At the DFT (PBE) level, Cr6RuIrN2 (P4/mmm) (+3% biaxial strain in the (001) plane, other dimensions held) shows a mean distance to the nearest neighbour of 2.092 Å, a shortest distance from Ir to its first shell of neighbours of 2.735 Å and a longest distance from Ir to its first shell of neighbours of 2.774 Å.

According to PET-OMAD-S (machine-learned potential), CdHgSe2 (R3m, No. 160) has a volume of 28.5 Å³/atom.

According to DFT (PBEsol), MgZnO2 (P-6m2) (-1.5% biaxial strain in the (10-10) plane) has a calculated smallest direct gap of 1.938 eV. In the lab, MgZnO2 (alloy, P63mc) shows a band gap of 4.5 eV (film).

According to rev-vdW-DF2, α-GeSe (Pnma) (-4.5% uniaxial strain along [001]) has a lattice constant b of 3.980 Å, a lattice constant c of 4.174 Å, a density of 5.410 g/cm³, a mean distance to the nearest neighbour of 2.572 Å, a shortest distance from Ge to its first shell of neighbours of 2.572 Å and a longest distance from Ge to its first shell of neighbours of 2.641 Å. As measured, GeSe (Pnma) has a = 10.818, b = 3.833, c = 4.388 Å (powder XRD, on the paper's own axes). As measured, unstrained GeSe (orthorhombic, Pnma) has a density of 5.52 g/cm³.